BeHgZnTe3 (Cm, no. 8) by MACE-MPA-0+D3(BJ) (machine-learned potential) (remark: without LO-TO splitting) => maximum zone-center phonon frequency (no LO-TO splitting) 476 1/cm
KLaTi2O6 (Amm2, no. 38), (001) biaxial strain, ε = -0.5% by PET-OMAD-S (machine-learned potential) (remark: without LO-TO splitting) => maximum zone-center phonon frequency (no LO-TO splitting) 728 1/cm
orthorhombic SiSe2, (100) biaxial strain, ε = +1.5% by r2SCAN+D3(BJ) (remark: without LO-TO splitting) => maximum zone-center phonon frequency (no LO-TO splitting) 502 1/cm; vs measured: unstrained SiSe2 (bulk chain structure of edge-sharing tetrahedra, Ibam): highest zone-centre phonon 515 cm⁻¹ (Raman)
Na2PtO2 (Immm, no. 71), (001) biaxial strain, ε = +1.2% by PET-OMAD-S (machine-learned potential) (remark: without LO-TO splitting) => maximum zone-center phonon frequency (no LO-TO splitting) 553 1/cm
SrAg4PSb (R3m, no. 160) by PET-OMat-S (machine-learned potential) (remark: without LO-TO splitting) => maximum zone-center phonon frequency (no LO-TO splitting) 200 1/cm
Fe2CoNi2 (I4mm, no. 107) by MACE-MPA-0 (machine-learned potential) (remark: without LO-TO splitting) => maximum zone-center phonon frequency (no LO-TO splitting) 241 1/cm
GaAl2As3 (I-4m2, no. 119), -1% strain applied along the [001] axis by DFT-PBEsol (remark: without LO-TO splitting) => maximum zone-center phonon frequency (no LO-TO splitting) 382 1/cm
CdCl2-type NiCl2 by rev-vdW-DF2 (remark: without LO-TO splitting) => maximum zone-center phonon frequency (no LO-TO splitting) 261 1/cm
TaNbC2 (P-6) by PET-MAD-S 1.6 (machine-learned potential) (remark: without LO-TO splitting) => maximum zone-center phonon frequency (no LO-TO splitting) 782 1/cm
Co2PdNiGe4 (Pm) by PET-OMat-S (machine-learned potential) (remark: without LO-TO splitting) => maximum zone-center phonon frequency (no LO-TO splitting) 286 1/cm
CaSrO4 (I422, no. 97), +3% strain applied along the [001] axis by DFT-r2SCAN (remark: without LO-TO splitting) => maximum zone-center phonon frequency (no LO-TO splitting) 866 1/cm
InAlP2 (P-4m2, no. 115), +1% strain applied along the [001] axis by DFT-PBEsol (remark: without LO-TO splitting) => maximum zone-center phonon frequency (no LO-TO splitting) 410 1/cm
LiIrAl2 (Fm-3m, no. 225) by DFT-PBE (remark: without LO-TO splitting) => maximum zone-center phonon frequency (no LO-TO splitting) 437 1/cm
MoRu (P-6m2, no. 187), at 5 gigapascals by PET-OMat-S (machine-learned potential) (remark: without LO-TO splitting) => maximum zone-center phonon frequency (no LO-TO splitting) 186 1/cm
Pb2TlNbO6 (Amm2, no. 38) by MACE-MPA-0 (machine-learned potential) (remark: without LO-TO splitting) => maximum zone-center phonon frequency (no LO-TO splitting) 744 1/cm
DyZn (Pm-3m) by DFT-PBE (remark: without LO-TO splitting) => maximum zone-center phonon frequency (no LO-TO splitting) 128 1/cm
MnAl3N (P4/mmm, no. 123) by SevenNet-l3i5 (machine-learned potential) (remark: doubtful: it relaxed to a cell whose proportions differ from the given one's by over 8%; without LO-TO splitting) => maximum zone-center phonon frequency (no LO-TO splitting) 430 1/cm
AlBNAs (R3m), -1.5% biaxial strain in the (10-10) plane by PET-OMat-S (machine-learned potential) (remark: without LO-TO splitting) => maximum zone-center phonon frequency (no LO-TO splitting) 849 1/cm
Li3LaBi2 (P-3m1, no. 164), biaxially strained by +2% in the (0001) plane, cell otherwise fixed by r2SCAN+D3(BJ)-ATM (remark: without LO-TO splitting) => maximum zone-center phonon frequency (no LO-TO splitting) 333 1/cm
GeO2 (P42/mnm, no. 136), at the lattice parameters of TiO2 by DFT-PBEsol (remark: without LO-TO splitting) => maximum zone-center phonon frequency (no LO-TO splitting) 713 1/cm; vs measured: unstrained GeO2 (rutile, P42/mnm): highest zone-centre phonon 870 cm⁻¹ (single crystal, B2g, Raman)
spinel Co3S4, biaxially strained by +2.25% in the (001) plane, cell otherwise fixed by MACE-MPA-0 (machine-learned potential) (remark: without LO-TO splitting) => maximum zone-center phonon frequency (no LO-TO splitting) 327 1/cm; vs measured: Co3S4 (cubic thiospinel, Fd-3m): highest zone-centre phonon 389 cm⁻¹ (film, Raman spectroscopy)
MgZn2Se3 (Pmm2, no. 25) by SevenNet-0 (machine-learned potential) (remark: without LO-TO splitting) => maximum zone-center phonon frequency (no LO-TO splitting) 272 1/cm
Ga2PSb (P-4m2, no. 115), (001) biaxial strain, ε = +1% by DFT-PBEsol (remark: without LO-TO splitting) => maximum zone-center phonon frequency (no LO-TO splitting) 316 1/cm
AlNbO4 (P21, no. 4) by DFT-PBEsol (remark: without LO-TO splitting) => maximum zone-center phonon frequency (no LO-TO splitting) 821 1/cm
CaCu5-type SrCu5 by DFT-r2SCAN (remark: without LO-TO splitting) => maximum zone-center phonon frequency (no LO-TO splitting) 247 1/cm
ZrHf2SSe5 (P3m1), +0.5% uniaxial strain along [0001] by r2SCAN+rVV10 (remark: without LO-TO splitting) => maximum zone-center phonon frequency (no LO-TO splitting) 303 1/cm
Co2NiSi6 (I4/mmm), +2% uniaxial strain along [100] by DFT-PBE (remark: without LO-TO splitting) => maximum zone-center phonon frequency (no LO-TO splitting) 404 1/cm
NbZrSi2O8 (P-4m2, no. 115) by MACE-MPA-0 (machine-learned potential) (remark: without LO-TO splitting) => maximum zone-center phonon frequency (no LO-TO splitting) 767 1/cm
Cs2TaNbO6 (Fm-3m, no. 225) by MACE-MPA-0 (machine-learned potential) (remark: without LO-TO splitting) => maximum zone-center phonon frequency (no LO-TO splitting) 735 1/cm
SiGe (P3m1, no. 156), (0001) biaxial strain, ε = +3.6% by GFN1-xTB (tight binding) (remark: without LO-TO splitting) => maximum zone-center phonon frequency (no LO-TO splitting) 362 1/cm; vs measured: Si0.5Ge0.5 (diamond-type random alloy, Fd-3m): highest zone-centre phonon 490 cm⁻¹ (film, 300 K, Raman scattering)
Ba3Zr2SnO9 (P4/mmm, no. 123) by rigid-ion Morse (force field) (remark: without LO-TO splitting) => maximum zone-center phonon frequency (no LO-TO splitting) 835 1/cm
CuAu-ordered Ga2SbAs (P-4m2), -1.6% biaxial strain in the (100) plane by optB88-vdW (remark: without LO-TO splitting) => maximum zone-center phonon frequency (no LO-TO splitting) 246 1/cm